Q: What does MGGAC give for SrO2 (Immm) (uniaxial strain ε = +1% along [100])?
A: The theoretical min. direct gap is 3.227 eV.

Task: estimate the RS-DDH result for Cd5OS4 (I-4m2).
Answer: theoretical min. direct gap 1.884 eV

Q: What does r²SCAN give for RbK2AgO2 (I4/mmm)?
A: The theoretical min. direct gap is 1.969 eV.

Q: What does r2SCAN+D3(BJ) give for GaBrCl2 (P1) (on the lattice of InBrCl2)?
A: The theoretical min. direct gap is 3.166 eV.

Task: estimate the HSE06 result for HgSc4As4Se (R3m).
Answer: theoretical min. direct gap 2.202 eV

Q: What does HISS give for ZrS2 (P21/m)?
A: The theoretical min. direct gap is 2.574 eV.

Q: What does GGA-PBEsol give for C54 RuAl2 (+0.5% equibiaxial strain in (100)) (remark: doubtful: the gap is so narrow that the bands may be crossed or inverted)?
A: The theoretical min. direct gap is 1.207 eV.

Task: estimate the HSE06+D3 result for BiSeBr (P2_1/m).
Answer: theoretical min. direct gap 2.337 eV
Experimentally, BiSeBr (Pnma) has a smallest direct gap of 1.54 eV (film, room-temperature photoluminescence peak).

Task: estimate the HSE06 result for arsenopyrite-type IrN2 (+2.4% biaxial strain in (010), no Poisson relaxation).
Answer: theoretical min. direct gap 1.639 eV, strain energy per atom 31.39 meV/atom and ⟨σ∥⟩ (tension positive) 21.98 GPa

Q: What does B3PW91 give for GeScSbSe (P3m1)?
A: The theoretical min. direct gap is 1.905 eV.

Task: estimate the HSE06 result for wurtzite LiF.
Answer: theoretical min. direct gap 9.949 eV
Experiment gives LiF (Fm-3m) a band gap of 13.7 eV (single crystal, optical absorption).

Q: What does WC give for Ga2BAs3 (I-4m2) (+3% biaxial strain in (001), no Poisson relaxation)?
A: The theoretical min. direct gap is 0.420 eV.